DFT results

GFN1-xTB (tight binding) gives InAl3P3As (space group P3m1, #156) an average volume per atom of 22.7 Å³/atom.

mBEEF gives Hg3SSe2 (space group P3m1, #156) (at 2 GPa) an average volume per atom of 27.4 Å³/atom.

DFT (LDA) predicts that RuSn2 (space group I4/mcm, #140) has an average volume per atom of 19.1 Å³/atom. Measurements on RuSn2 (I4/mcm) find a volume of 19.37 Å³/atom (diffraction).

DFT-PBEsol predicts that MoSi4C5 (space group P3m1, #156) has an average volume per atom of 10.8 Å³/atom.

DFT-PBEsol gives Nb6Pt3CuNi2 (space group C2/m, #12) (at 5 GPa) an average volume per atom of 14.7 Å³/atom.

SCAN predicts that Sc2AlN3 (space group I4/mmm) (+0.75% uniaxial strain along [001]) has an average volume per atom of 10.5 Å³/atom.

hybrid DFT (HSE06) predicts that Mg2CdZn2Se5 (space group I-4m2, #119) has an average volume per atom of 25.5 Å³/atom.

DFT (r2SCAN) gives Ti2W2GeSi (space group P4mm) an average volume per atom of 15.9 Å³/atom.

LDA+SOC predicts that NaLiTa2S4 (space group P-3m1, #164) (-1.5% biaxial strain in the (0001) plane) has an average volume per atom of 15.5 Å³/atom.

hybrid DFT (HSE06) predicts that Ca6SiGeO2 (space group Imm2, #44) (at 2 GPa) has an average volume per atom of 20.3 Å³/atom.

DFT-PBEsol predicts that Sr4CuAu (space group P4/mmm, #123) has an average volume per atom of 35.3 Å³/atom.

EAM (force field) predicts that MgTi5 (space group P-6m2, #187) (at 15 GPa) has an average volume per atom of 16.4 Å³/atom.

DFT-PBEsol gives Zr2Se (space group P63/mmc, #194) an average volume per atom of 21.1 Å³/atom. When Zr2Se (Pnnm) is measured, the volume is 19.98 Å³/atom (diffraction).

hybrid DFT (HSE06) predicts that W2VMo (space group Fm-3m, #225) has an average volume per atom of 15.0 Å³/atom.

MACE-MPA-0 (machine-learned potential) gives BaB2GeO6 (space group R-3) an average volume per atom of 12.1 Å³/atom.

DFT-PBEsol gives CaSWO6 (space group P3, #143) an average volume per atom of 13.4 Å³/atom.

DFT (r2SCAN) predicts that Rb2Ga2SiGe (space group Amm2, #38) has an average volume per atom of 29.5 Å³/atom.

SevenNet-l3i5+D3(BJ) (machine-learned potential) gives RbAgO2 (space group Pmmm, #47) an average volume per atom of 17.8 Å³/atom.

DFT (LDA) gives CsH2As (space group C2, #5) an average volume per atom of 20.4 Å³/atom.

DFT (r2SCAN) predicts that TiTaAlC (space group P-3m1, #164) has an average volume per atom of 14.1 Å³/atom.

rVV10 gives Ga4SSe3Te2 (space group R3m) an average volume per atom of 24.2 Å³/atom.

DFT (r2SCAN) gives LaTiAlGe2 (space group I-4m2, #119) an average volume per atom of 20.3 Å³/atom.

optB88-vdW gives AlN (space group F-43m) (+1% biaxial strain in the (001) plane) an average volume per atom of 10.9 Å³/atom. As measured, unstrained AlN (P63mc) has a volume of 10.43 Å³/atom (diffraction).

GAM predicts that CaMgTl2Cl6 (space group R-3) has an average volume per atom of 28.4 Å³/atom.

DFT-PBEsol predicts that LaY3Sb2Se2 (space group Pm) (-1% biaxial strain in the (100) plane) has an average volume per atom of 26.7 Å³/atom.

DFT (LDA) predicts that Ti2Se (space group P63/mmc, #194) has an average volume per atom of 16.6 Å³/atom. When Ti2Se (Pnnm) is measured, the volume is 16.46 Å³/atom (diffraction).

DFT (LDA) gives Nb3Co2In3 (space group P-62m, #189) (remark: doubtful) an average volume per atom of 16.3 Å³/atom.

OFR2 gives Ti3TaGa2C2 (space group P3m1, #156) an average volume per atom of 13.6 Å³/atom.

MACE-MPA-0 (machine-learned potential) predicts that BaSr2CaPt (space group P4/mmm) has an average volume per atom of 43.6 Å³/atom.

hybrid DFT (HSE06) gives MgGa2GeN4 (space group I-42m) (-0.5% uniaxial strain along [001]) an average volume per atom of 11.5 Å³/atom.

DFT (r2SCAN) gives MgHgSe2 (space group I-42d, #122) an average volume per atom of 27.8 Å³/atom.

DFT (r2SCAN) predicts that LuZrF6 (space group Fm-3m, #225) has an average volume per atom of 19.1 Å³/atom.